We ran GW (G0W0@PBE) on antifluorite lithium telluride (at 1 GPa) and found that its theoretical smallest direct gap is 4.694 eV.
When NbSiAs (P4/nmm, #129) is calculated with r2SCAN, the energy of formation is -0.65 eV per atom.
We ran PET-OMat-S (machine-learned potential) on ordered Ge0.875Si0.125 (Cm, #8) and found that its volume is 23.4 Å³ per atom.
When MgCoAu (Amm2, #38) (at 5 GPa) is calculated with PBEsol, the density of states at the Fermi level is 0.778 states/eV per atom, the spin polarisation near the Fermi level is -54.73 % and the largest spin moment on one atom is 1.542 μB.
When Li2Se (Fm-3m) is calculated with LDA, the energy of formation is -1.31 eV per atom. Experiment gives it a formation enthalpy of -442.3 kJ/mol (calorimetry).
When Hf2Nb2Mo2C5 (Cm, #8) is calculated with LDA, the density of states within about 0.4 eV of the Fermi level is 0.359 states/eV per atom.
We ran PBEsol on AgNi (P3m1, #156) and found that its density is 10.12 g/cm³, its mean distance to the nearest neighbour is 2.535 Å, its lattice constant a is 2.701 Å, its lattice constant c is 8.647 Å and its mean distance from the Ni site to its 12 nearest neighbours is 2.618 Å.
When Co3Au (Pm-3m, #221) is calculated with PBEsol (remark: doubtful), the elastic constant C12 is 164.7 GPa.
When CuCd3 (Pm-3m, #221) is calculated with PBE, the bulk modulus is 63 GPa.
We ran PBE on Sr2PbTi3O9 (P4/mmm, #123) (+1% biaxial strain in the (001) plane) and found that its energy relative to the unstrained cell is 2.253 meV/atom and its mean in-plane stress, positive in tension is 3.166 GPa.
When Ge6TeSe5 (Cm) (+1.2% uniaxial strain along [001]) is calculated with PBEsol, the volume is 22.6 Å³ per atom.
When Ga2AlAs3 (Imm2, #44) (-0.8% uniaxial strain along [010]) is calculated with PET-OMat-S (machine-learned potential), the volume is 23.6 Å³ per atom.
When GaTa (Cmmm, #65) (-3% uniaxial strain along [010]) is calculated with rSCAN, the theoretical band gap is 0.00 eV.
When Mo6PtNi (P4/mmm, #123) is calculated with PBE+rVV10L, the volume is 14.9 Å³ per atom.
When tungsten trioxide (Pm-3m, #221) is calculated with LAK, the shear modulus (Hill average) is 133.5 GPa, the Young's modulus (Hill average) is 341.5 GPa, the elastic constant C11 is 658.4 GPa, the elastic constant C12 is 57.23 GPa and the elastic constant C44 is 72.03 GPa.
We ran LDA on ordered Hg0.5Zn0.5S (P3m1, #156) (remark: without LO-TO splitting) and found that its top optical phonon is 344 cm⁻¹.
When HfZrN2 (P4/nmm) is calculated with PBE, the energy of formation is -1.70 eV per atom.
When Cs3FeZn2F9 (P6_3/mmc, #194) is calculated with r2SCAN, the largest spin moment on one atom is 3.710 μB.
We ran PBEsol on ordered Mg0.5Zn0.5Te (Cm, #8) and found that its theoretical smallest direct gap is 1.531 eV.
When Mn3Zn2In (P4/mmm, #123) is calculated with PET-OMat-S (machine-learned potential), the energy of formation is 0.09 eV per atom.
We ran PET-OMat-S+D3(BJ) (machine-learned potential) on HfSnSSe3 (P3m1) (at 3 GPa) and found that its lowest optical phonon at the zone centre (negative if imaginary) is 35.51 cm⁻¹.
When Au5CuSn6 (P-3m1, #164) is calculated with PET-OMat-S (machine-learned potential), the shear modulus (Hill average) is 21.95 GPa, the Young's modulus (Hill average) is 59.65 GPa, the elastic constant C11 is 92.26 GPa, the elastic constant C12 is 59.06 GPa, the elastic constant C13 is 51.72 GPa and the elastic constant C33 is 127.0 GPa.
We ran PBE on Nb5C2N3 (R-3m, #166) (-1% biaxial strain in the (10-10) plane) and found that its lattice constant c is 38.41 Å, its density is 8.094 g/cm³, its mean distance to the nearest neighbour is 2.194 Å, its shortest distance from C to its first shell of neighbours is 2.176 Å, its longest distance from C to its first shell of neighbours is 2.192 Å and its strain normal to the (10-10) plane is 0.799 %.
When h-boron nitride is calculated with vdW-DF-cx (remark: doubtful), the hole mass (harmonic mean over directions) is 0.889 m_e.
When scandium tantalate (P-4m2, #115) is calculated with MACE-MPA-0+D3(BJ) (machine-learned potential) (remark: without LO-TO splitting), the top optical phonon is 661 cm⁻¹.
We ran PET-OMat-S (machine-learned potential) on wurtzite BAs (P63mc) and found that its energy of formation is 0.00 eV per atom.
When hexagonal mercuric oxide (P3_121, #152) is calculated with SevenNet-l3i5 (machine-learned potential) (remark: doubtful: it includes the strain energy of another functional's geometry), the energy of formation is -0.26 eV per atom. In experiments on HgO (P3121), the formation enthalpy is -21.4 kcal/mol (hexagonal, 298 K).
When ordered Cd0.5Hg0.5ClBr (P2_1/m, #11) (-1.6% uniaxial strain along [010]) is calculated with vdW-DF2, the mean electron mass is 0.34 electron masses.
When ordered Si0.25Ge0.75O2 (C2, #5) is calculated with SevenNet-l3i5 (machine-learned potential), the volume is 15.6 Å³ per atom.
When Ru2PS2Br (P2_1, #4) is calculated with PET-MAD-S 1.6 (machine-learned potential), the bulk modulus is 146 GPa.
When ordered AlAs0.8Sb0.2 (R3m, #160) is calculated with PBEsol, the volume is 24.8 Å³ per atom.
When LaInN2 (P4/mmm, #123) (on the lattice of LaYN2) is calculated with PBEsol, the mean distance to the nearest neighbour is 2.534 Å and the mean distance from the In site to its 6 nearest neighbours is 2.535 Å.